First-principles data

formula	space group	system	experimental value	method	remark	average volume per atom [Å³ per atom]
PbV2Ge	Pmmm	-	-	PBEsol	-	16.6
CuLuK2I6	Fm-3m	-	-	PBEsol	-	37.5
CdCl2	P4_2/mnm	-	CdCl2 (R-3m): volume 24.94 Å³/atom (diffraction)	r2SCAN	-	25.5
In8Ni2AuAg	P422	-	-	PET-OMat-S (machine-learned potential)	-	20.8
Cd3ZnS4	Cm	-	-	PET-OMAD-S (machine-learned potential)	-	23.3
Zr2Mo3C3Sn2	P3m1	under 6 GPa pressure	-	PBE	-	17.3
Mo2Sn2S7Se	Pm	-	-	PBE+D3(BJ)	-	20.2
Ti2PbSrO6	Pmm2	ε_biax = +0.8% in the (100) plane	-	MACE-MPA-0 (machine-learned potential)	-	13.0
kalininite (Cr2ZnS4)	-	spin-polarized, FM	Cr2ZnS4 (Fd-3m): volume 17.72 Å³/atom (diffraction)	PBE	-	18.0
As3Se2S	P-3m1	at 10 GPa	-	LDA	-	18.2
SiSnO4	Cmmm	-	-	PBE	-	10.3
FeSi-type RuGe	-	ε_biax = -3% in the (001) plane	-	PBEsol	-	13.8
BC8 C	-	-	C (Fd-3m): volume 5.67 Å³/atom (303 K, diffraction)	rev-vdW-DF2	-	5.6
BiNi2Y5	I4/mcm	-	-	PBEsol	-	24.1
InBN2	R3	at 5 GPa	-	PBE+D3(BJ)	-	11.7
AsRuO3	R3m	ε_biax = +1.6% in the (0001) plane	-	LDA	-	12.5
V2HgP4O14	P-1	ε_biax = -2% in the (010) plane	unstrained V2HgP4O14 (P-1): volume 12.29 Å³/atom (diffraction)	AM05	doubtful	11.8
BiSb3Se6	Cm	-	-	PBE+D3	-	27.8
In2SnS2Te2	I-4m2	-	-	PET-MAD-S 1.6 (machine-learned potential)	-	27.9
TiZrBa2O6	P4/mmm	Pmm2 starting configuration	-	MACE-MPA-0 (machine-learned potential)	-	14.2
WCu	Pm-3m	-	-	EAM (force field)	-	14.0
Al3NPAs	Imm2	-	-	PET-MAD-S 1.6 (machine-learned potential)	-	17.2
VCrMgO5	C2/c	-	-	PBE+U	-	11.4
Ta2Si	I4/mcm	-	-	PBEsol	-	15.9